Calculations on Sn2Ag3Pd3 (P4mm) (pressurized to 10 GPa) with r²SCAN+D3(BJ) yield a mean density of states in a window of roughly ±0.2 eV centred on EF of 0.316 states/eV per atom.

Calculations on Al3InZn2O8 (R-3m) with PBEsol yield an electron effective mass m* of 0.30 m_0.

Calculations on a free-standing 2D crystal of WSeTe (both in-plane lattice constants changed by +1.2%) with HSE06@PBE yield a calculated direct band gap of 1.560 eV.

With PBEsol, we obtain for CsRbAg2F6 (I422) an average volume per atom of 16.7 Å³/atom.

With PBE, we obtain for SnHf4GeSi2O16 (P-4m2) ((001) in-plane biaxial strain of +1.5%) an average volume per atom of 12.0 Å³/atom.

Calculations on ZnTe (P63mc) with PBEsol yield a unit cell dimension a of 4.278 Å, a c lattice constant of 27.99 Å, a density ρ of 5.777 g/cm³, a mean nearest-neighbor separation of 2.620 Å, a shortest Te nearest-neighbour distance of 2.618 Å and a longest center-to-vertex distance in the Te coordination polyhedron of 2.630 Å. In experiments on ZnTe (sphalerite type, F-43m), the density is 5.641 g/cm³ (298 K, X-ray diffraction).

With PBE, we obtain for A15 PbNb3 (Pm-3n) a density ρ of 10.43 g/cm³, a mean nearest-neighbor separation of 2.764 Å, a unit cell dimension a of 5.369 Å and an average distance from the Pb site to its 12 nearest neighbors of 3.001 Å. Experiment gives it a = 5.27 Å (diffraction).

Calculations on Co3Pd2 (C2/m) with MACE-MPA-0 (machine-learned potential) yield an average volume per atom of 13.0 Å³/atom.

With PBE+D3(BJ), we obtain for SnO (Pmn21) a total energy with respect to the Cmc21 structure of -37.30 meV/atom.

With SevenNet-0 (machine-learned potential), we obtain for Ga2Fe3Mn3 (Amm2) ((010) in-plane biaxial strain of +1.5%) an average volume per atom of 12.3 Å³/atom.

Calculations on ordered Sn0.375Ge0.625 (P3m1) (uniaxial [1-100] strain of +1%) with PBE yield an average lateral strain of -0.220 %.

With LDA, we obtain for MnNi (R-3m) ((0001) in-plane biaxial strain of -1.5%) a mean density of states in a window of roughly ±0.2 eV centred on EF of 1.582 states/eV per atom, a mean Fermi velocity ⟨vF⟩ of 2.935 10⁵ m/s, an E_strain of 9.949 meV/atom and an average in-plane normal stress (+ tensile, − compressive) of -10.88 GPa.